InYAl2N4 (P-42m), V(Y)[0], 32-atom supercell, referenced to the pure elements
functional: PBE
formation enthalpy: 7.85 eV

LiBaP (P31m), Ge(P) (next to 3 Ba and 6 Li), 1 of 9 replaced
functional: PBEsol
cell spin magnetic moment: 0.926 Bohr magnetons
maximum site-projected spin moment: 0.200 Bohr magnetons

(100)-oriented WP2 surface (C2/m), thickness t = 3.7 Å
functional: optB88-vdW
work function: 4.95 eV

CuAl3 (P-3m1), (10-10) surface, 4.8 Å film
functional: PBE+D3(BJ)
work function: 4.50 eV

ordered In0.5Al0.5Sb (R3m), Sn(Al), +0.75% (0001) biaxial strain ({111} of the parent cubic lattice), 25% Sn-doped
functional: PBEsol
calculated energy gap between occupied and unoccupied states: 0.000 eV

BaSrNb2O6 (Fm-3m), La substituting for Sr, 1 in 4
functional: PBE
remark: doubtful
ΔE_sub: 0.48 eV

YB4 (P4/mbm)
functional: PBEsol
near-Fermi-level density of states (DOS, window half-width ≈ 0.4 eV): 0.118 states/eV per atom

Hf3Zr2S10 (C2/m)
functional: vdW-DF-C09
remark: doubtful: it includes the strain energy of another functional's geometry
formation energy from the elements: -1.85 eV atom⁻¹

(010)-oriented ordered Ga0.25Al0.75As surface (Cm), thickness t = 9.9 Å
functional: r2SCAN
electron affinity χ: 3.85 eV

cubic TiC
functional: PBE
calculated band-gap energy: 0.00 eV

TiTaNbN3 (Pmm2), V(Ta)[0], 24-atom supercell, referenced to the pure elements
functional: revPBE
remark: doubtful: it includes the strain energy of another functional's geometry
formation enthalpy: 2.04 eV

(010)-oriented CrVP2 surface (Imm2), thickness t = 6.3 Å
functional: WC
work function: 4.81 eV

Mg4SeSTe2 (Pm)
functional: PBEsol
static dielectric constant: 8.0

(001)-oriented NbIrSi surface (Pnma), thickness t = 14.5 Å
functional: r2SCAN
average distance from each atom to its closest neighbor: 2.484 angstrom
height difference between the highest and lowest nuclei in the film: 13.07 angstrom
shortest interatomic distance d_min: 2.359 angstrom

InGa5P6 (Cm), V(P)[0] (site 4 of 4), 36-atom supercell, referenced to the pure elements
functional: PET-OMat-S (machine-learned potential)
formation enthalpy: 3.24 eV

(100)-oriented tetragonal rutile VO2 surface, thickness t = 4.5 Å
functional: PET-OMat-S (machine-learned potential)
surface energy: 1.01 J/m^2

ordered Ge1.5Si1.5N4 (R3), V(N)[0] (next to 2 Ge and 1 Si), periodic cell with 28 atoms
functional: PBEsol
remark: doubtful: the moment doesn't fit the electron count, so bands are partly filled on this k-mesh
cell spin magnetic moment: 0.853 Bohr magnetons
maximum site-projected spin moment: 0.154 Bohr magnetons

(100)-oriented HInO2 surface (Pmn21), thickness t = 8.2 Å
functional: AM05
ionization energy: 6.10 eV

(001)-oriented PtSn4 surface (Ccce), thickness t = 6.4 Å
functional: r²SCAN+SOC
remark: doubtful: it includes the strain energy of another functional's geometry
surface energy: 0.64 J/m^2

(11-20)-oriented Cd2Zn2S3Te surface (P3m1), thickness t = 6.1 Å
functional: PBEsol+D3
ionization energy: 5.63 eV

Al4HfZrC5 (R3m), neutral Al vacancy (site 2 of 4), 33-atom cell, from the pure elements
functional: SevenNet-0 (machine-learned potential)
formation enthalpy: 4.61 eV

HfZrGe2O8 (I-4)
functional: PW91
calculated max. energy gap near EF: 4.101 eV
calculated energy gap between occupied and unoccupied states: 4.101 eV

Au2Cu2In3Sn (P3m1)
functional: LDA
remark: doubtful: it includes the strain energy of another functional's geometry
formation energy from the elements: -0.14 eV atom⁻¹

Hf2Sn2S3Se5 (Pm), V(Se)[0] (site 4 of 5), 24-atom supercell, referenced to the pure elements
functional: LDA
remark: doubtful: it includes the strain energy of another functional's geometry
formation enthalpy: 1.65 eV

L12-ordered Fe3Pt
functional: PBE
net magnetic moment μ: 2.05 μ_B/atom
experimental value: Fe0.75Pt0.25 (alloy, Fm-3m): saturation moment per atom 2.2 μB (magnetization)

beta-PtI2 (P21/c), (001) surface, 13.4 Å film
functional: LDA
remark: doubtful: it includes the strain energy of another functional's geometry
surface energy: 0.56 J/m^2

Mo4SSe4Te3 (Pm)
functional: rev-vdW-DF2
calculated max. energy gap near EF: 0.637 eV
calculated energy gap between occupied and unoccupied states: 0.637 eV

ScGaAl6N8 (C2/m)
functional: revPBE
calculated max. energy gap near EF: 2.667 eV
calculated energy gap between occupied and unoccupied states: 2.667 eV

ordered Ga0.5Al0.5As (Pmn21)
functional: PBEsol
remark: doubtful
static dielectric constant: 13.6

InGaAsSb (R3m), (11-20) surface, 4.4 Å film
functional: LDA
electron affinity χ: 3.85 eV

MoReS4 (Pm)
functional: optB86b-vdW
near-Fermi-level density of states (DOS, window half-width ≈ 0.2 eV): 0.468 states/eV per atom

Cd3HgSe3S (Pm)
functional: Stillinger-Weber (force field)
atomic volume: 27.1 Å³ per atom